1. Be12Cr in I4/mmm, tetragonal: WC density of states within about 0.4 eV of the Fermi level 0.213 states/eV per atom, spin polarisation near the Fermi level -3.48 %, largest spin moment on one atom 1.695 μB
2. HfZr2Ti3N6 in Cm, monoclinic, +3% biaxial strain in the (001) plane, other dimensions held: PBEsol density of states within about 0.4 eV of the Fermi level 0.402 states/eV per atom, energy relative to the unstrained cell 36.79 meV/atom, mean in-plane stress, positive in tension 17.46 GPa
3. Hf3Zr2Se6Te4 in P3m1, trigonal: vdW-DF density of states within about 0.4 eV of the Fermi level 0.216 states/eV per atom
4. SnRuSe4 in Cmmm, orthorhombic, on the lattice of PbRuSe4: PBEsol density of states within about 0.4 eV of the Fermi level 0.981 states/eV per atom, largest spin moment on one atom 0.001 μB
5. NaNbOH3 in P-1, triclinic: RPBE density of states within about 0.4 eV of the Fermi level 0.166 states/eV per atom
6. Ti5Nb2C3N4 in R3m, rhombohedral, at 8 GPa: PBE density of states within about 0.4 eV of the Fermi level 0.337 states/eV per atom
7. WMo3N4 in P63mc, +2% biaxial strain in the (0001) plane: PBEsol density of states within about 0.4 eV of the Fermi level 0.390 states/eV per atom, energy relative to the unstrained cell 14.98 meV/atom, mean in-plane stress, positive in tension 11.33 GPa
8. Ta2W2S5Se3 in Cm, +1.5% biaxial strain in the (100) plane: PBE+D3(BJ) density of states within about 0.4 eV of the Fermi level 0.398 states/eV per atom, energy relative to the unstrained cell 6.159 meV/atom, mean in-plane stress, positive in tension 3.583 GPa
9. monoclinic Nb6C5 in C2/m, monoclinic: r2SCAN density of states within about 0.4 eV of the Fermi level 0.326 states/eV per atom
10. WMoIrO9 in P4mm, tetragonal: PBE density of states within about 0.4 eV of the Fermi level 0.316 states/eV per atom
11. Hf4Zr4C3N5 in Cm, +1.8% shear strain between [100] and [010]: r2SCAN+SOC density of states within about 0.4 eV of the Fermi level 0.248 states/eV per atom
12. Co2PtPd in P4mm, -3.6% biaxial strain in the (110) plane: r2SCAN+rVV10 density of states within about 0.4 eV of the Fermi level 0.814 states/eV per atom, spin polarisation near the Fermi level -66.25 %, largest spin moment on one atom 2.206 μB
13. spinel CuCr4FeS8: revPBE density of states within about 0.4 eV of the Fermi level 0.304 states/eV per atom, spin polarisation near the Fermi level 76.24 %, largest spin moment on one atom 2.909 μB; vs lab value: ordered moment 3.06 μB (powder, for Fe, neutron diffraction)
14. Al7CCl12 in R-3, rhombohedral, on the lattice of Ga7CCl12: PBE+D3(BJ) (remark: doubtful) density of states within about 0.4 eV of the Fermi level 0.188 states/eV per atom
15. Ni3Sb2PCl in C2, monoclinic, -2% uniaxial strain along [001]: rev-vdW-DF2 density of states within about 0.4 eV of the Fermi level 0.515 states/eV per atom
16. HfV3O8 in C2/m, monoclinic: PBEsol density of states within about 0.4 eV of the Fermi level 0.529 states/eV per atom, spin polarisation near the Fermi level 90.78 %, largest spin moment on one atom 1.015 μB